DFT results

formula, space group, system, functional, remark, result, experimental value
tetragonal Ta3SbS10, "P4mm, No. 99", -, PET-OMat-S (machine-learned potential), -, minimum optical phonon frequency ω_min at the Γ point (imaginary modes negative) -92.25 cm-1, -
monoclinic HfSnS4, "Pc, No. 7", -, HSE06 hybrid DFT, -, theoretical E_gap 1.01 eV, -
cubic copper tantalum selenide (Cu3TaSe4), "P-43m, No. 215", -, DFT (PBEsol), -, low-frequency dielectric constant 7.7, -
cubic MgAg2In, "Fm-3m, No. 225", -, DFT (PBE), -, DOS(E_F) 0.211 states/eV per atom; average Fermi velocity 13.89 10⁵ m/s, -
ordered W0.5Mo0.5S1.5Se0.5, -, 2D sheet, DFT (PBEsol), doubtful, conduction band minimum below the vacuum level 4.06 eV, -
monoclinic ordered CsGeCl1.5Br1.5, "Cm, No. 8", -, PET-OMAD-S (machine-learned potential), -, minimum optical phonon frequency ω_min at the Γ point (imaginary modes negative) 27.74 cm-1, -
GdFeGe2O7, Cmme, -, PBE+U, -, cell volume per atom 11.9 Å3/atom, -
gallium(III) arsenide (GaAs), -, +3% uniaxial deformation along [110], GFN1-xTB (tight binding), without LO-TO splitting, highest-frequency Γ mode without LO–TO splitting 214 cm-1, unstrained GaAs (F-43m): highest zone-centre phonon = 269 cm⁻¹ (far-infrared ellipsometry)
monoclinic ordered CrHf0.5Zr0.5N2, "P2/m, No. 10", -, revPBE, -, magnetization M 0.51 μB per atom, -
Y5Si3, P63/mcm, -0.5% uniaxial strain along [0001], r2SCAN meta-GGA, -, DOS within ~0.4 eV of E_F 0.556 states/eV per atom; ΔE vs. the undeformed cell 0.208 meV atom⁻¹; applied uniaxial stress (σ > 0 for tension) -0.572 GPa, -
monoclinic TlTi5S8, "C2/m, No. 12", "+2.4% biaxial strain in (001), no Poisson relaxation", GFN1-xTB (tight binding), -, theoretical E_gap 0.00 eV, -
SnO2, P3121, -, PBE+D3(BJ), doubtful: it includes the strain energy of another functional's geometry, relative energy vs. the P3221 polymorph -0.13 meV atom⁻¹, -
tetragonal Cs2NiO2, "I4/mmm, No. 139", "-2.4% biaxial strain in (001), no Poisson relaxation", DFT (PBEsol), -, theoretical E_gap 0.95 eV, -
triclinic ordered ZnSn0.5Si0.25Ge0.25N2, "P1, No. 1", (001) plane strained biaxially by -2%, PW91, -, CBM effective mass 0.16 m_0, -
cubic Li2CuIn, "Fm-3m, No. 225", -, DFT (PBEsol), -, minimum optical phonon frequency ω_min at the Γ point (imaginary modes negative) 89.97 cm-1, -
Sc2InGaSe6, R3, +1% biaxial strain in the (0001) plane, DFT (PBEsol), -, cell volume per atom 23.8 Å3/atom, -